{"compound": "NbAs", "space_group": "I41md", "system": "on the lattice of NbP", "method": "DFT (PBEsol)", "elastic stiffness c44 [GPa]": 99.75, "Voigt-Reuss-Hill Poisson ratio ν_VRH": 0.318, "speed of sound (longitudinal, polycrystalline) [km/s]": 6.848, "transverse wave speed cT in a polycrystalline solid [km/s]": 3.540, "Debye temperature from elastic constants [K]": 472.8, "experiment": "unstrained NbAs (Weyl semimetal phase, I41md): Debye temperature 450 K (single crystal, calorimetric, thermal relaxation calorimetry)"}